First-principles data

PBEsol predicts that tetragonal NbAl2 (I4/mmm) has a volume of 16.1 Å³ per atom. optB86b-vdW gives 2H-carborundum (P63mc) a theoretical band gap of 2.30 eV. Experimentally, SiC (P63mc) has a band gap of 3.3 eV (2H, indirect). r²SCAN gives orthorhombic TaWMo2As4 (Pmm2) a density of states within about 0.2 eV of the Fermi level of 0.485 states/eV per atom. Stillinger-Weber (force field) gives trigonal ZnS (zinc monosulfide) (P3m1) (-1.2% uniaxial strain parallel to [0001]) a volume of 19.7 Å³ per atom. Experimentally, unstrained ZnS (4-layer polytype, P63mc) has a volume of 19.81 Å³/atom (diffraction). PBEsol predicts that YScInN3 (Imm2) has a volume of 12.7 Å³ per atom. MACE-MPA-0 (machine-learned potential) gives HfCoNiSi2 (Cmme) a volume of 13.6 Å³ per atom. PBE predicts that rhombohedral CdHgAsI (R3m) has a lattice constant a of 4.593 Å, a lattice constant c of 23.24 Å, a density of 6.041 g/cm³, a mean distance to the nearest neighbour of 2.724 Å, a shortest distance from I to its first shell of neighbours of 3.137 Å and a longest distance from I to its first shell of neighbours of 3.285 Å. PBEsol gives SnGe3 (P63mc) (-1% biaxial strain in the (0001) plane) a theoretical band gap of 0.00 eV. LAK predicts that Os (P63/mmc) has a density of states within about 0.2 eV of the Fermi level of 0.563 states/eV per atom and a mean Fermi velocity of 8.145 10⁵ m/s. PET-OMat-S (machine-learned potential) predicts that orthorhombic Cs2PbZnBr6 (Pmm2) (remark: without LO-TO splitting) has a highest zone-center phonon of 231 cm⁻¹. rSCAN predicts that a two-dimensional (2D) nanosheet of WNbS4 has a density of states within about 0.2 eV of the Fermi level of 0.406 states/eV per atom. PBE+D3(BJ) gives trigonal ScInSiS (P3m1) a lowest optical phonon at the zone centre (negative if imaginary) of 80.90 cm⁻¹. PBEsol gives rhombohedral Ge2SiN4 (R3m) ((11-20) in-plane biaxial strain of +4.5%) an electron effective mass of 0.44 electron masses. PBE+D3(BJ) gives hexagonal AlB2As3 (P-6m2) (at a pressure of 1 GPa) a volume of 17.1 Å³ per atom. rev-vdW-DF2 gives tetragonal Cs2LiYCl6 (caesium lithium yttrium chloride) (P4/mmm) (P4/mmm ordered phase, 67% dissimilar pairs) (remark: doubtful: it includes the strain energy of another functional's geometry) an energy relative to the Fm-3m order of 43.96 meV/atom. PET-OMat-S (machine-learned potential) gives tetragonal Mn3Co3Ga2 (P-4m2) (remark: without LO-TO splitting) a highest zone-center phonon of 276 cm⁻¹.